When HfCu2Si2 [I4/mmm] is calculated with HLE17, the near-Fermi-level density of states (DOS, window half-width ≈ 0.2 eV) is 0.284 states/eV per atom.
When the (1 1 0) surface plane of cubic Ba2SrCa [F-43m] (9.9 Å film) is calculated with DFT-r2SCAN (remark: doubtful), the near-Fermi-level density of states (DOS, window half-width ≈ 0.2 eV) is 1.364 states/eV per atom.
When a (100) film of HfWSi (about 10 Å thick, with Ta for the outermost Hf) is calculated with MGGAC, the near-Fermi-level density of states (DOS, window half-width ≈ 0.2 eV) is 0.601 states/eV per atom.
We ran DFT-r2SCAN on tetragonal Sc2HfIn3 [P4/mmm] and found that its near-Fermi-level density of states (DOS, window half-width ≈ 0.2 eV) is 0.864 states/eV per atom.
We ran DFT-HSE06 on hexagonal CaPtAs [P-6m2] and found that its near-Fermi-level density of states (DOS, window half-width ≈ 0.2 eV) is 0.417 states/eV per atom.
When the (1 0 0) surface plane of monoclinic Ba2Sr6Ca [C2/m] (6.2 Å film) is calculated with DFT-r2SCAN (remark: doubtful), the near-Fermi-level density of states (DOS, window half-width ≈ 0.2 eV) is 1.915 states/eV per atom.
When a 2D sheet of monoclinic HfTaS2Se2 [Cm] (1 layer) is calculated with HSE06+D3(BJ), the near-Fermi-level density of states (DOS, window half-width ≈ 0.2 eV) is 0.270 states/eV per atom.
We ran DFT (LDA) on HfNbPd [P4/nmm] and found that its near-Fermi-level density of states (DOS, window half-width ≈ 0.2 eV) is 0.726 states/eV per atom.
When the (1 1 0) surface plane of tetragonal AgIn5 [P4/mmm] (9.2 Å film) is calculated with rMS-RPBEl (remark: doubtful), the near-Fermi-level density of states (DOS, window half-width ≈ 0.2 eV) is 0.418 states/eV per atom.
We ran DFT-PBEsol on the (1 1 0) surface plane of tetragonal Mn4CoAl5 [P4/mmm] (3.9 Å film) and found that its near-Fermi-level density of states (DOS, window half-width ≈ 0.2 eV) is 0.788 states/eV per atom, its spin polarization near the Fermi level is -12.53 % and its largest local spin magnetic moment μ_spin is 2.750 μ_B.
In the lab, BaMn2Ge2 (I4/mmm) shows an ordered moment of 3.6 μB (for Mn, 2 K, neutron diffraction). When tetragonal BaMn2Ge2 [I4/mmm] is calculated with HSEsol, the near-Fermi-level density of states (DOS, window half-width ≈ 0.2 eV) is 0.333 states/eV per atom, the spin polarization near the Fermi level is 36.05 % and the largest local spin magnetic moment μ_spin is 3.924 μ_B.
We ran DFT-r2SCAN on the (0 0 1) surface plane of orthorhombic TaRh2 [Cmcm] (5.8 Å film) and found that its near-Fermi-level density of states (DOS, window half-width ≈ 0.2 eV) is 0.808 states/eV per atom.
We ran r2SCAN+SOC on TaPd2Cu [I4/mmm] and found that its near-Fermi-level density of states (DOS, window half-width ≈ 0.2 eV) is 0.471 states/eV per atom and its average band velocity magnitude at EF is 2.643 10⁵ m/s.
We ran DFT-r2SCAN on the (1 0 0) surface plane of tetragonal Co2ZrGe2 [I4/mmm] (7.5 Å film) and found that its near-Fermi-level density of states (DOS, window half-width ≈ 0.2 eV) is 0.991 states/eV per atom.
When a slab cut parallel to the (100) plane of Ag5Al3 (about 9 Å thick ({103} on the underlying tetragonal axes)) is calculated with DFT-PBEsol, the near-Fermi-level density of states (DOS, window half-width ≈ 0.2 eV) is 0.338 states/eV per atom.
We ran DFT-HSE06 on the (11-20) surface of Al2C [P-3m1] (7.7 Å film) and found that its near-Fermi-level density of states (DOS, window half-width ≈ 0.2 eV) is 0.155 states/eV per atom.
We ran r2SCAN+SOC on the (1 0 0) surface plane of orthorhombic YPd3Au4 [Immm] (5.9 Å film) and found that its near-Fermi-level density of states (DOS, window half-width ≈ 0.2 eV) is 0.420 states/eV per atom.
When the (0 1 0) surface plane of orthorhombic ZrTiPt2Si2 [Pmc2_1] (7.4 Å film) is calculated with DFT-r2SCAN, the near-Fermi-level density of states (DOS, window half-width ≈ 0.2 eV) is 0.803 states/eV per atom.
When the (0 0 1) surface plane of monoclinic Au6In3Sb2 [P2_1/c] (9.8 Å film) is calculated with OFR2 (remark: doubtful: the cells may differ in a second way, such as a distortion that only some of them made, so their differences needn't come from the stated change), the near-Fermi-level density of states (DOS, window half-width ≈ 0.2 eV) is 0.375 states/eV per atom.
When the (0 0 1) surface plane of tetragonal Ti2Rh [I4/mmm] (19.4 Å film) is calculated with DFT-r2SCAN, the near-Fermi-level density of states (DOS, window half-width ≈ 0.2 eV) is 0.967 states/eV per atom.
When ScTe4 [P4/mcc] is calculated with WC, the near-Fermi-level density of states (DOS, window half-width ≈ 0.2 eV) is 0.352 states/eV per atom.
We ran DFT-PBEsol on a slab cut parallel to the (010) plane of Sc4FeGa (about 12 Å thick (on the ordered crystal's own axes), with Ti for the outermost Sc) and found that its near-Fermi-level density of states (DOS, window half-width ≈ 0.2 eV) is 1.075 states/eV per atom.
We ran DFT (LDA) on MnNiSn [P63/mmc] and found that its near-Fermi-level density of states (DOS, window half-width ≈ 0.2 eV) is 0.684 states/eV per atom, its spin polarization near the Fermi level is -48.44 % and its largest local spin magnetic moment μ_spin is 3.695 μ_B.
When a 2D sheet of monoclinic Pt2Se3Te [P2_1/m] (3 layers) is calculated with MS-B86bl, the near-Fermi-level density of states (DOS, window half-width ≈ 0.2 eV) is 0.243 states/eV per atom.